With PBE, we obtain for Ba₂ScInS₅ (No. 36) a density of 4.17 g/cm³ and an E_coh per atom of 4.52 eV per atom. Calculations on KAlICl₃ (No. 33) with r2SCAN yield a net magnetic moment μ of 0.00 μB per atom. When BaSe (Fm-3m) is measured, the band gap is 3.42 eV (NaCl structure, 2 K, indirect, X-Gamma). With GW (G0W0@HSE06), we obtain for B1 barium selenide (start: HSE06) a calculated E_gap of 3.80 eV. In the lab, Si2ON2 (Cmc21) shows a volume of 11.70 Å³/atom (diffraction). With PBE, we obtain for disilicon dinitride oxide (Si₂ON₂) (No. 61) a mean atomic volume of 11.8 Å³ per atom. With HSE06, we obtain for Ra₂BiTaO₆ (No. 146) a formation energy per atom of -2.43 eV per atom. With r2SCAN, we obtain for PaPtGe (No. 194) a density of 13.52 g/cm³, an energy above the convex hull of competing phases of 25 meV per atom, an E_coh per atom of 6.25 eV per atom and an electronic DOS g(EF) of 0.79 per eV per atom. With r2SCAN, we obtain for YInTe₂ (No. 166) a calculated E_gap of 0.20 eV. With r²SCAN+U, we obtain for AgFeIn₄O₈ (No. 216) a calculated E_gap of 0.15 eV. With r2SCAN, we obtain for LiLuS2 (R-3m) a calculated E_gap of 2.40 eV. Calculations on rhombohedral double perovskite Sr₂CrOsO₆ with r2SCAN yield a density of 7.19 g/cm³, an energy above the convex hull of competing phases of -78 meV per atom and an E_coh per atom of 5.65 eV per atom. With PBE, we obtain for NaBa₄B₃N₆ (No. 229) a calculated E_gap of 2.16 eV. With r2SCAN, we obtain for TiTaC₂ (No. 141) a density of 9.86 g/cm³, an energy above the convex hull of competing phases of -3 meV per atom, an E_coh per atom of 7.87 eV per atom and an electronic DOS g(EF) of 0.27 per eV per atom.